DFT results

InGa3Al2N6 in Pm, monoclinic, +1% uniaxial strain parallel to [010] / GGA-PBEsol / volume 11.8 Å^3/atom
Sc2InYN4 in P2/m / LDA / volume 12.1 Å^3/atom
GeSiO4 in Cmmm, orthorhombic / MACE-MPA-0 (machine-learned potential) / volume 8.9 Å^3/atom
Ni4GeSi3 in R3, rhombohedral, -1.2% uniaxial strain parallel to [1-100] / LDA / volume 11.3 Å^3/atom
cubic indium nitride, -1% uniaxial strain parallel to [111] / GGA-PBE / volume 15.9 Å^3/atom [measured: unstrained InN (P63mc): volume 15.39 Å³/atom (diffraction)]
Ga4P3As in P-4m2, tetragonal, ε_biax = -0.8% in the (001) plane / GFN1-xTB (tight binding) / volume 22.7 Å^3/atom
HfZr3O8 in I-42m, tetragonal / r²SCAN / volume 11.2 Å^3/atom
HfVS4 in P-3m1, trigonal, ε_biax = -2% in the (0001) plane / PBE+D3(BJ) / volume 18.4 Å^3/atom
hexagonal gadolinium oxide, +0.8% uniaxial strain parallel to [0001] / rigid-ion Morse (force field) / volume 14.9 Å^3/atom [measured: unstrained Gd2O3 (Ia-3): volume 15.70 Å³/atom (diffraction)]
Ag3Au2InSn2 in Pm, monoclinic / r²SCAN / volume 20.7 Å^3/atom
HT-clinoenstatite magnesium metasilicate, ε_biax = +1% in the (010) plane / rigid-ion Morse (force field) / volume 11.1 Å^3/atom [measured: unstrained MgSiO3 (Pbca): volume 10.39 Å³/atom (diffraction)]
AgNi2Al3 in P2/m / r²SCAN / volume 13.3 Å^3/atom